Simulation summary

AlIn4GaSe6, 2D form
functional: DFT (PBE)
E_form: -0.58 eV per atom

antifluorite Li2Se
functional: DFT (r2SCAN)
a: 5.985 Å
mass per unit volume: 2.876 g/cc
average nearest-neighbor distance ⟨d_NN⟩: 2.592 Å
shortest interatomic distance: 2.592 Å
measured: a = 6.017 Å (295 K), density 2.91 g/cm³

Sb4S3SeTe2 (space group Pm, No. 6), 2D form, 1 monolayer
functional: r2SCAN+D4
calculated electronic band gap: 0.93 eV

(110) TaRu2Al surface (space group P4/mmm, No. 123), 6.5 Å thick
functional: PET-OMAD-S (machine-learned potential)
surface energy: 2.62 J/m2

(001) SC16 GaAs surface, 7.1 Å thick
functional: DFT (r2SCAN)
surface energy: 0.29 J/m2
measured: GaAs (zinc-blende, F-43m): surface energy 0.86 J/m² ((110) face)

MgZn3O4 (space group P3m1, No. 156), Al_Zn defect (site 3 of 3), 1-in-12 replacement
functional: DFT (r2SCAN)
a: 3.249 Å
lattice constant c: 10.37 Å
average distance from the dopant site to its 4 nearest neighbors: 1.804 Å
relative change in volume per atom: -0.078 %

(11-20) ZnSiN2 surface (space group P3m1, No. 156), 4.6 Å thick
functional: DFT (PBE)
CBM depth below vacuum: 4.47 eV

zinc blende AlP (space group F-43m, No. 216)
functional: DFT (PBE)
calculated direct gap E_g,dir: 3.227 eV
measured: smallest direct gap 3.6 eV (cubic, 4.2 K, at Γ point)